First-principles data

Compound	Symmetry	Case	Theory	Remark	Result	experiment
V2SiMoC4	P3m1	-1.5% biaxial strain in the (0001) plane	PET-MAD-S 1.6 (machine-learned potential)	-	lowest zone-center optical phonon frequency (negative if imaginary) 82.28 cm^-1	-
MgHg₃SeTe₃	Amm2, #38	-	r2SCAN	-	θ_D from elastic constants 144.8 K	-
Ba₂SrInC (barium strontium indium carbide)	P4/mmm, #123	in the Ba₂SrInO lattice	r2SCAN	-	average nearest-neighbor distance 2.891 Å; mean bond length between the C site and its 6 nearest neighbours 2.708 Å	-
Ni₃Zn₃Si (nickel zinc silicide)	R3̄m, #166	in the Ni₃Zn₃Ga lattice	WC	-	largest on-site spin moment 0.000 Bohr magnetons	-
Nb-W compound Nb₇W	I4/mmm, #139	-	r2SCAN	-	volume 18 Å^3/atom	-
Li3Tl	Fm-3m	at 3 GPa	SOGGA	-	volume 16 Å^3/atom	Li3Tl (Fm-3m) at ambient pressure: volume = 18.55 Å³/atom (diffraction)
Ir-Mg compound Ir₂Mg₃	P3̄m1, #164	-	r2SCAN	without LO-TO splitting	highest Γ-point phonon frequency 346 cm^-1	-
LaAu₂GeSi	I4mm, #107	-	r2SCAN	-	enthalpy of formation -0.7 eV atom⁻¹	-
SrMo₂Si₂C	P4/mmm, #123	shear strain of +2.4% between the [100] and [001] directions	r2SCAN	-	average nearest-neighbor distance 2.360 Å; shortest Si–neighbor distance in the first coordination shell 2.523 Å; longest Si–neighbour distance in the first coordination sphere 2.627 Å	-
CdPb₃SSeTe₂	Cm, #8	-	r2SCAN0+SOC	-	volume 32 Å^3/atom	-
AgGaTe₂ (silver gallium telluride)	P4̄m2, #115	-	PET-OMAD-S (machine-learned potential)	-	volume 30 Å^3/atom	AgGaTe2 (I-42d): volume = 29.51 Å³/atom (diffraction)
TaFeCoSi (tantalum iron cobalt silicide)	F4̄3m, #216	-	PBEsol	-	elastic stiffness c12 211.8 GPa; elastic stiffness c44 106.7 GPa; largest on-site spin moment 1.087 Bohr magnetons; ν_H 0.349; polycrystalline longitudinal sound velocity 5.761 km/s; polycrystalline transverse sound velocity 2.777 km/s	-